Calculated properties

1. Al3PSb2 (I-4m2), at 1.5 GPa: PBEsol+D3 volume 25 Å³/atom
2. MgWRh2 (Cmmm): SevenNet-l3i5 (machine-learned potential) (remark: doubtful: it relaxed to a cell whose proportions differ from the given one's by over 8%) volume 16 Å³/atom
3. CSi4 (I-4m2): HSE06 volume 16 Å³/atom
4. TiMoRu (P4/nmm): PBEsol volume 15 Å³/atom
5. rock-salt NaCl (Fm-3m), +2.4% biaxial strain in the (110) plane: PET-OMAD-S (machine-learned potential) volume 23 Å³/atom; vs experiment: unstrained NaCl (Fm-3m): volume = 22.43 Å³/atom (diffraction)
6. ordered KSe0.5S0.5 (P6_3mc), +4.5% biaxial strain in the (0001) plane: PBEsol volume 33 Å³/atom
7. Cu2ZnZrS2Te2 (Fmm2), at 4 GPa: r2SCAN+SOC volume 22 Å³/atom
8. P2S3 (Pnma): HSE06+D3(BJ) volume 19 Å³/atom
9. Pb3CdSTe3 (R3m): HSE06 volume 31 Å³/atom
10. cubic nitrogen dioxide: rVV10 volume 13 Å³/atom; vs experiment: volume = 12.94 Å³/atom (100 K, diffraction)
11. PtIrAl2 (I-4m2): vdW-DF volume 15 Å³/atom
12. Y2Fe4Si3Ge (Amm2), +2.4% biaxial strain in the (001) plane: HSE06 volume 15 Å³/atom